DFT-r2SCAN predicts that CsAg2Se2 (I4/mmm, tetragonal) has a cell volume per atom of 28 Å³/atom. r²SCAN+U predicts that Tm2V2O7 (P-1, triclinic) has a cell volume per atom of 14 Å³/atom. DFT-r2SCAN gives BaRuO3 (Pmn21) a cell volume per atom of 15 Å³/atom. Experimentally, BaRuO3 (R-3m) has a volume of 13.78 Å³/atom (diffraction). r²SCAN+rVV10 predicts that K2Hf6P3Te6 (P-31m) has a cell volume per atom of 27 Å³/atom. DFT-r2SCAN gives CaCoGe3 (Pm-3n, cubic) a cell volume per atom of 17 Å³/atom. DFT-r2SCAN predicts that Zr2Ta2C3N (R-3m, rhombohedral) has a cell volume per atom of 12 Å³/atom. DFT-r2SCAN gives SrFe7Sc15InS32 (R3m, rhombohedral) a cell volume per atom of 21 Å³/atom. DFT-r2SCAN predicts that PbZrSiO5 (C2/c) has a cell volume per atom of 14 Å³/atom. DFT-r2SCAN predicts that HfGeTe (P4/nmm, tetragonal) has a cell volume per atom of 24 Å³/atom. As measured, it has a volume of 21.22 Å³/atom (diffraction). DFT-r2SCAN gives TaS2I2 (C2/m, monoclinic) a cell volume per atom of 31 Å³/atom. DFT-r2SCAN predicts that InPaO4 (P2/c, monoclinic) has a cell volume per atom of 13 Å³/atom. r²SCAN+rVV10 predicts that CaLaAlSiTe2 (R-3m, rhombohedral) has a cell volume per atom of 30 Å³/atom. r²SCAN+rVV10 gives In4Sb3Se (I-42m, tetragonal) a cell volume per atom of 34 Å³/atom. DFT-r2SCAN predicts that Sc5Pd4Pt5ZnSn4 (R3m) has a cell volume per atom of 18 Å³/atom. DFT-r2SCAN gives CsAg2PaTe2S2 (C2/m, monoclinic) a cell volume per atom of 31 Å³/atom. DFT-r2SCAN gives NiInAlBr6 (P21/m, monoclinic) a cell volume per atom of 35 Å³/atom. r²SCAN+rVV10 gives BaSrSn2Se4 (P2) a cell volume per atom of 32 Å³/atom. HSEsol gives Zn2ZrTiN4 (Pc, monoclinic) a cell volume per atom of 11 Å³/atom. HSEsol predicts that MgTe (F-43m, cubic) has a cell volume per atom of 33 Å³/atom. In experiments on MgTe (P63mc), the volume is 32.42 Å³/atom (diffraction). DFT-r2SCAN predicts that Cu2Cd2Zn2GeS7 (Imm2, orthorhombic) has a cell volume per atom of 21 Å³/atom. DFT-r2SCAN gives W2Si (P4/nmm, tetragonal) a cell volume per atom of 15 Å³/atom. DFT-r2SCAN predicts that Hf4GaSn2N2 (P-6m2, hexagonal) has a cell volume per atom of 17 Å³/atom. r²SCAN+D4 predicts that NdTe3 (P21/m, monoclinic) has a cell volume per atom of 35 Å³/atom. In experiments on NdTe3 (Ama2), the volume is 30.64 Å³/atom (diffraction). DFT-r2SCAN predicts that MnScHf3N5 (P3m1, trigonal) has a cell volume per atom of 12 Å³/atom.